{"compound": "YScAlN3", "space_group": "P21", "method": "SevenNet-l3i5 (machine-learned potential)", "Hill shear modulus [GPa]": 48.72, "Hill-averaged Young's modulus [GPa]": 129.8}
{"compound": "TaTi3Si4", "space_group": "Pm", "method": "PET-MAD-S 1.6 (machine-learned potential)", "Hill shear modulus [GPa]": 101.7, "Hill-averaged Young's modulus [GPa]": 248.9, "ν (Hill average)": 0.224, "polycrystalline P-wave velocity [km/s]": 6.824, "v_t (polycrystal) [km/s]": 4.072, "θ_D from elastic constants [K]": 546.7}
{"compound": "FePtPdNi", "space_group": "Pmmm", "method": "EAM (force field)", "Hill shear modulus [GPa]": 52.18, "Hill-averaged Young's modulus [GPa]": 143.7}
{"compound": "Ba3HfO5", "space_group": "I4/mcm", "method": "SevenNet-0 (machine-learned potential)", "Hill shear modulus [GPa]": 25.90, "Hill-averaged Young's modulus [GPa]": 67.44, "C11 [GPa]": 89.93, "C12 [GPa]": 27.83, "C13 [GPa]": 44.26, "C33 [GPa]": 104.6}
{"compound": "WPdGe", "space_group": "P-62m", "method": "PET-OMAD-S (machine-learned potential)", "Hill shear modulus [GPa]": 78.59, "Hill-averaged Young's modulus [GPa]": 211.4, "C11 [GPa]": 319.7, "C12 [GPa]": 169.7, "C13 [GPa]": 191.1, "C33 [GPa]": 306.9}
{"compound": "rock salt GaN", "space_group": "Fm-3m", "observed": "GaN (P63mc): Young's modulus = 295 GPa (nanoindentation); GaN (hexagonal, P63mc): shear modulus = 121 GPa (Voigt average of measured single-crystal stiffnesses)", "method": "PBE", "Hill shear modulus [GPa]": 140.7, "Hill-averaged Young's modulus [GPa]": 345.6, "C11 [GPa]": 318.8, "C12 [GPa]": 158.3, "C44 [GPa]": 204.9}
{"compound": "Hf5CN4", "space_group": "R-3m", "method": "PET-MAD-S 1.6 (machine-learned potential)", "Hill shear modulus [GPa]": 142.5, "Hill-averaged Young's modulus [GPa]": 352.9, "C11 [GPa]": 405.9, "C12 [GPa]": 117.5, "C13 [GPa]": 152.4, "C33 [GPa]": 363.8}
{"compound": "InScN2", "space_group": "P3m1", "method": "MACE-MPA-0 (machine-learned potential)", "Hill shear modulus [GPa]": 46.02, "Hill-averaged Young's modulus [GPa]": 122.2, "C11 [GPa]": 192.9, "C12 [GPa]": 100.9, "C13 [GPa]": 89.67, "C33 [GPa]": 137.9}
{"compound": "Al2NP", "space_group": "R3m", "method": "LDA", "Hill shear modulus [GPa]": 59.51, "Hill-averaged Young's modulus [GPa]": 152.3, "C11 [GPa]": 191.2, "C12 [GPa]": 63.31, "C13 [GPa]": 65.89, "C33 [GPa]": 280.5}
{"compound": "NbP", "space_group": "Fm-3m", "method": "PBEsol", "Hill shear modulus [GPa]": 88.52, "Hill-averaged Young's modulus [GPa]": 229.1, "C11 [GPa]": 448.4, "C12 [GPa]": 54.21, "C44 [GPa]": 48.32}
{"compound": "CuAl2O4", "space_group": "Fd-3m", "method": "CHGNet 0.3.0 (machine-learned potential)", "Hill shear modulus [GPa]": 53.07, "Hill-averaged Young's modulus [GPa]": 145.4, "C11 [GPa]": 228.9, "C12 [GPa]": 165.3, "C44 [GPa]": 74.79, "ν (Hill average)": 0.370}
{"compound": "Ga4PAs2Sb", "space_group": "I-42m", "method": "GFN1-xTB (tight binding)", "Hill shear modulus [GPa]": 29.31, "Hill-averaged Young's modulus [GPa]": 75.55, "C11 [GPa]": 86.87, "C12 [GPa]": 45.57, "C13 [GPa]": 46.40, "C33 [GPa]": 86.28}
{"compound": "ZrMoN2", "space_group": "P-6m2", "method": "PET-MAD-S 1.6 (machine-learned potential)", "Hill shear modulus [GPa]": 27.65, "Hill-averaged Young's modulus [GPa]": 79.70, "ν (Hill average)": 0.441}
{"compound": "Ta2Si3Ge", "space_group": "Amm2", "method": "PET-OMAD-S (machine-learned potential)", "Hill shear modulus [GPa]": 105.5, "Hill-averaged Young's modulus [GPa]": 261.7, "ν (Hill average)": 0.240, "polycrystalline P-wave velocity [km/s]": 5.637, "v_t (polycrystal) [km/s]": 3.296, "θ_D from elastic constants [K]": 443.4}
{"compound": "Sn4Ge3Pb3", "space_group": "Imm2", "method": "MACE-MPA-0 (machine-learned potential)", "Hill shear modulus [GPa]": 8.91, "Hill-averaged Young's modulus [GPa]": 24.51, "ν (Hill average)": 0.376, "polycrystalline P-wave velocity [km/s]": 2.628, "v_t (polycrystal) [km/s]": 1.171, "θ_D from elastic constants [K]": 121.9}
{"compound": "In3GaSe4", "space_group": "P3m1", "method": "PET-OMat-S+D3(BJ) (machine-learned potential)", "Hill shear modulus [GPa]": 13.04, "Hill-averaged Young's modulus [GPa]": 33.84, "C11 [GPa]": 65.86, "C12 [GPa]": 22.82, "C13 [GPa]": 12.09, "C33 [GPa]": 37.59}
{"compound": "MgI2", "space_group": "R-3m", "method": "r2SCAN+D4", "Hill shear modulus [GPa]": 9.49, "Hill-averaged Young's modulus [GPa]": 23.75, "C11 [GPa]": 49.46, "C12 [GPa]": 13.68, "C13 [GPa]": 4.77}
{"compound": "ZrSn2SiO8", "space_group": "C2/m", "method": "MACE-MPA-0 (machine-learned potential)", "Hill shear modulus [GPa]": 99.35, "Hill-averaged Young's modulus [GPa]": 253.8, "ν (Hill average)": 0.277, "polycrystalline P-wave velocity [km/s]": 7.430, "v_t (polycrystal) [km/s]": 4.126, "θ_D from elastic constants [K]": 606.2}
{"compound": "3C-SiC", "observed": "shear modulus = 168.3 GPa (β, cubic), Young's modulus = 400 GPa (β, ceramic), C11 = 390 GPa (cubic), C12 = 136 GPa (3C), C44 = 236 GPa", "method": "optB86b-vdW", "Hill shear modulus [GPa]": 185.4, "Hill-averaged Young's modulus [GPa]": 431.9, "C11 [GPa]": 383.7, "C12 [GPa]": 130.3, "C44 [GPa]": 239.3}
{"compound": "InSb-I", "observed": "shear modulus = 24.2 GPa (zincblende, isotropic polycrystal average), Young's modulus = 61.9 GPa (zincblende, isotropic polycrystal average), C11 = 67.2 GPa (single crystal, 298 K, adiabatic), C12 = 36.7 GPa (ZnS type, single crystal, adiabatic), C44 = 31 GPa, Poisson's ratio = 0.298 (isotropic average of measured elastic constants)", "method": "optB88-vdW", "remark": "doubtful", "Hill shear modulus [GPa]": 18.55, "Hill-averaged Young's modulus [GPa]": 47.89, "C11 [GPa]": 54.66, "C12 [GPa]": 29.91, "C44 [GPa]": 24.34, "ν (Hill average)": 0.291}
{"compound": "Li6O2ClBr", "space_group": "P4/mmm", "method": "PBE", "Hill shear modulus [GPa]": 37.20, "Hill-averaged Young's modulus [GPa]": 89.90, "C11 [GPa]": 88.99, "C12 [GPa]": 33.03, "C13 [GPa]": 32.34}
{"compound": "YInAlN3", "space_group": "P3m1", "method": "PBE", "Hill shear modulus [GPa]": 80.81, "Hill-averaged Young's modulus [GPa]": 210.2, "C11 [GPa]": 304.1, "C12 [GPa]": 135.7, "C13 [GPa]": 85.49}
{"compound": "Mg2ZrTiO6", "space_group": "P4/mmm", "method": "MACE-MPA-0 (machine-learned potential)", "Hill shear modulus [GPa]": 65.04, "Hill-averaged Young's modulus [GPa]": 174.0, "C11 [GPa]": 262.6, "C12 [GPa]": 173.5, "C13 [GPa]": 103.2, "C33 [GPa]": 321.1}
{"compound": "ThIrIn", "space_group": "P-62m", "method": "MACE-MPA-0 (machine-learned potential)", "Hill shear modulus [GPa]": 39.10, "Hill-averaged Young's modulus [GPa]": 106.1, "C11 [GPa]": 165.4, "C12 [GPa]": 93.63, "C13 [GPa]": 107.5, "C33 [GPa]": 163.2}
{"compound": "rock-salt PbTe", "space_group": "Fm-3m", "observed": "shear modulus = 22.6 GPa, Young's modulus = 56.9 GPa, C11 = 108 GPa (303.2 K, measured by Houston et al.), C12 = 7.64 GPa (single crystal, 303.2 K), C44 = 13.22 GPa (rock salt, 300 K), Poisson's ratio = 0.26", "method": "MACE-MPA-0 (machine-learned potential)", "Hill shear modulus [GPa]": 20.38, "Hill-averaged Young's modulus [GPa]": 51.97, "C11 [GPa]": 91.37, "C12 [GPa]": 12.09, "C44 [GPa]": 12.61, "ν (Hill average)": 0.275}
{"compound": "zinc blende CdTe", "space_group": "F-43m", "observed": "shear modulus = 14.2 GPa, Young's modulus = 36.52 GPa (cubic), C11 = 53.51 GPa (zincblende, 298 K), C12 = 38.4 GPa (zincblende, 77 K), C44 = 20 GPa (single crystal), Poisson's ratio = 0.4", "method": "Stillinger-Weber (force field)", "Hill shear modulus [GPa]": 19.92, "Hill-averaged Young's modulus [GPa]": 51.71, "C11 [GPa]": 63.38, "C12 [GPa]": 32.25, "C44 [GPa]": 23.50, "ν (Hill average)": 0.298}
{"compound": "Ga3PAs2", "space_group": "P3m1", "method": "PBEsol", "Hill shear modulus [GPa]": 46.34, "Hill-averaged Young's modulus [GPa]": 115.1, "C11 [GPa]": 143.9, "C12 [GPa]": 43.75, "C13 [GPa]": 34.91}
{"compound": "HfZr2TaN4", "space_group": "P4mm", "method": "MACE-MPA-0 (machine-learned potential)", "Hill shear modulus [GPa]": 105.5, "Hill-averaged Young's modulus [GPa]": 281.1, "C11 [GPa]": 436.1, "C12 [GPa]": 264.4, "C13 [GPa]": 174.8, "C33 [GPa]": 429.2}
{"compound": "Sn2Ge3Si3", "space_group": "P3m1", "method": "PET-OMAD-S (machine-learned potential)", "Hill shear modulus [GPa]": 31.97, "Hill-averaged Young's modulus [GPa]": 81.85, "C11 [GPa]": 105.5, "C12 [GPa]": 41.59, "C13 [GPa]": 34.92, "C33 [GPa]": 125.7}
{"compound": "K3Sb", "space_group": "P63/mmc", "method": "LDA", "Hill shear modulus [GPa]": 7.64, "Hill-averaged Young's modulus [GPa]": 19.43, "C11 [GPa]": 27.93, "C12 [GPa]": 12.25, "C13 [GPa]": 4.07}
{"compound": "Pt2AuAg", "space_group": "P2/m", "method": "PET-MAD-S 1.6 (machine-learned potential)", "Hill shear modulus [GPa]": 46.06, "Hill-averaged Young's modulus [GPa]": 126.9, "ν (Hill average)": 0.377, "polycrystalline P-wave velocity [km/s]": 3.620, "v_t (polycrystal) [km/s]": 1.608, "θ_D from elastic constants [K]": 213.5}
{"compound": "Pb3As2O8", "space_group": "C2", "method": "PET-OMAD-S (machine-learned potential)", "Hill shear modulus [GPa]": 22.29, "Hill-averaged Young's modulus [GPa]": 55.17, "ν (Hill average)": 0.238, "polycrystalline P-wave velocity [km/s]": 2.941, "v_t (polycrystal) [km/s]": 1.725, "θ_D from elastic constants [K]": 229.1}